## Mg3S2Te (P-3m1), uniaxially strained by -1% along [11-20]
PBEsol results
energy relative to the unstrained cell: 0.690 meV/atom
uniaxial stress, positive in tension: -1.032 GPa

## ScBr2I (C2/m), +1.2% biaxial strain in the (001) plane
rev-vdW-DF2 results
hole mass (harmonic mean over directions): 0.705 m_e
energy relative to the unstrained cell: 1.125 meV/atom
mean in-plane stress, positive in tension: 0.523 GPa

## Hf4Ru5In (P4/mmm)
vdW-DF3-opt1 results
energy of formation: -0.68 eV per atom

## HfTi3Bi2P2 (P3m1)
SCAN+rVV10 results
volume: 19.0 Å³ per atom

## A15 Nb3Ir, uniaxially strained by -1% along [111]
r2SCAN results
lattice constant a: 5.142 Å
density: 11.51 g/cm³
mean distance to the nearest neighbour: 2.644 Å
shortest distance from Ir to its first shell of neighbours: 2.863 Å
longest distance from Ir to its first shell of neighbours: 2.886 Å
mean transverse strain: 0.339 %
expt.: unstrained Nb3Ir (Pm-3n): a = 5.135 Å (experimental value quoted from ICSD 640833), density = 11.52 g/cm³

## InZrN2 (Fd-3m)
LDA results
density of states within about 0.4 eV of the Fermi level: 0.373 states/eV per atom

## MnCoGe (I4mm)
PBEsol results
density of states within about 0.2 eV of the Fermi level: 0.745 states/eV per atom
mean Fermi velocity: 2.767 10⁵ m/s
spin polarisation near the Fermi level: -12.66 %
shear modulus (Hill average): 62.38 GPa
Young's modulus (Hill average): 167.0 GPa
elastic constant C11: 224.8 GPa

## Na2LiWO3H3 (R3)
r2SCAN results
density: 3.919 g/cm³
mean distance to the nearest neighbour: 1.937 Å
lattice constant a: 5.462 Å
lattice constant c: 14.16 Å
mean distance from the H site to its 7 nearest neighbours: 2.248 Å

## copper(I) dicyanamide (Pnma), at 4 GPa
r2SCAN results
lattice constant a: 15.12 Å
lattice constant b: 3.211 Å
lattice constant c: 5.652 Å
density: 3.137 g/cm³
mean distance to the nearest neighbour: 1.296 Å
shortest distance from C to its first shell of neighbours: 1.171 Å

## Ir3Al (I4/mcm), +2% (001) biaxial strain
PET-MAD-S 1.6 (machine-learned potential) results
volume: 14.3 Å³ per atom

## Cd7Sn2 (P-31m)
r2SCAN results
density: 8.092 g/cm³
mean distance to the nearest neighbour: 3.045 Å
lattice constant a: 5.780 Å
lattice constant c: 7.265 Å
mean distance from the Cd site to its 12 nearest neighbours: 3.210 Å

## ordered Sn0.75Ge0.25O2 (Immm)
r2SCAN results
calculated smallest direct gap: 1.717 eV